Computed values

We ran r2SCAN meta-GGA on Hf2 N3 Y1 [P$\bar{3}$m1] (-1% uniaxial strain along [0001]) and found that its cell parameter a is 3.271 Å, its c-axis lattice parameter is 8.004 Å, its ρ is 10.93 g/cc, its average nearest-neighbor distance is 2.278 Å, its smallest first-neighbour distance of hafnium is 2.241 Å and its longest Hf–neighbour distance in the first coordination sphere is 2.290 Å. When Mo1 Nb2 Pt1 [P4/mmm] is calculated with r2SCAN meta-GGA, the ρ$_{0λ}$ within the basal plane is 8.269 10⁻¹⁶ Ω m² and the c-axis resistivity–mean free path product is 7.439 10⁻¹⁶ Ω m². When Pt1 Sb2 Zr6 [P$\bar{6}$2m] (+2.4% biaxial strain in the (11-20) plane) is calculated with r2SCAN meta-GGA, the minimum optical phonon frequency ω$_{min}$ at the Γ point (imaginary modes negative) is 90.85 cm⁻¹. We ran SevenNet-0 (machine-learned potential) on As1 Lu1 Ni1 [P6$_{3}$/mmc] (remark: without LO-TO splitting) and found that its highest Γ-point phonon frequency is 271 cm⁻¹. We ran GGA-PBEsol on O8 Sc1 V2 Y1 [I$\bar{4}$m2] and found that its formation energy from the elements is -3.04 eV/atom. We ran GGA-PBEsol on gamma-trigermanium tetranitride [Fd$\bar{3}$m] (-1% uniaxial strain along [001]) (remark: without LO-TO splitting) and found that its highest Γ-point phonon frequency is 831 cm⁻¹. When unstrained Ge3N4 (Fd-3m) is measured, the highest zone-centre phonon is 856 cm⁻¹ (powder, Raman spectroscopy). We ran HSE06 hybrid DFT on Pt2Cu5Ni [I4/mmm] and found that its average volume per atom is 12.6 A^3/atom. We ran HSE06 hybrid DFT on Ni3AgN [Pm-3m] (+3% biaxial strain in the (001) plane) (remark: doubtful) and found that its average volume per atom is 11.6 A^3/atom. We ran GGA-PBEsol on aluminum orthoniobate (AlNbO$_{4}$) [I$\bar{4}$m2] (+2% biaxial strain in the (001) plane) and found that its average volume per atom is 11.6 A^3/atom. We ran PET-OMat-S (machine-learned potential) on Ag1 Cu1 La2 Si2 [P$\bar{6}$m2] and found that its average volume per atom is 22.6 A^3/atom. We ran PET-OMAD-S (machine-learned potential) on Sr1 Zn5 [P6/mmm] and found that its formation energy from the elements is -0.16 eV/atom. We ran MACE-MPA-0 (machine-learned potential) on dicalcium nitride hydride (Ca$_{2}$NH) [P$\bar{3}$m1] and found that its average volume per atom is 16.9 A^3/atom. When Ca2NH (Fd-3m) is measured, the volume is 16.28 Å³/atom (293 K, diffraction). We ran PBEsol+DMFT on As2 Cr1 Hf1 [P$\bar{3}$m1] (-2% biaxial strain in the (0001) plane) and found that its maximum long-time d-shell magnetic moment in the paramagnetic phase is 3.220 μB and its largest instantaneous d-shell magnetic moment is 3.479 μB. We ran r2SCAN+rVV10 on VMoP2 [Pmm2] (1 + 1 superlattice) and found that its density of states within about 0.4 eV of the Fermi energy is 0.493 states/eV per atom, its Drude plasma energy ħω_p averaged over directions is 4.080 eV and its ⟨ρλ⟩ (orientational average) is 12.68 10⁻¹⁶ Ω m². We ran OFR2 on lutetium disilicate (Lu$_{2}$Si$_{2}$O$_{7}$) [Fd$\bar{3}$m] and found that its effective mass of electrons is 1.16 m₀. We ran HSEsol on La3Au3BiSbPH3 [R3] and found that its computed electronic band gap is 0.55 eV.